DFT results

MACE-MPA-0 (machine-learned potential) predicts that TiYAl2O6 [P4/mmm, tetragonal] has a c44 of 75.56 GPa, an isotropic Poisson ratio (VRH) of 0.281, a longitudinal acoustic velocity (polycrystalline average) of 8.517 km s⁻¹, a shear sound speed (polycrystalline) of 4.699 km s⁻¹ and a Debye temperature from elastic constants of 725.1 K.
MACE-MPA-0 (machine-learned potential) predicts that Ni3Ga2Sn2 [Cm, monoclinic] has a compression modulus of 95 GPa.
SevenNet-l3i5 (machine-learned potential) predicts that CuZnTe2 [Pmc2_1, orthorhombic] has a lowest q = 0 optical phonon frequency ν_opt (minus sign if imaginary) of 21.44 cm-1.
Measurements on SnS (orthorhombic, Pnma) find a band gap of 1.08 eV (single crystal, 300 K, indirect, optical absorption). GLLB-SC gives beta-tin monosulfide a calculated band-gap energy of 0.69 eV.
GGA-PBE predicts that ZrGe3O8 [Cmmm] has a mean atomic volume of 10.9 Å³/atom.
LAK gives HfWO5 [I4mm, tetragonal] a calculated band-gap energy of 2.09 eV.
r²SCAN predicts that Pb2WTeO8 [I-4, tetragonal] (in the Ba2WTeO8 lattice) has a mean nearest-neighbor separation of 1.976 Å and an average Pb-site bond length (8 nearest neighbors) of 2.750 Å.
When SiO2 (P3121) is measured, the volume is 12.56 Å³/atom (diffraction). BKS (force field) gives α-quartz silica a mean atomic volume of 12.7 Å³/atom.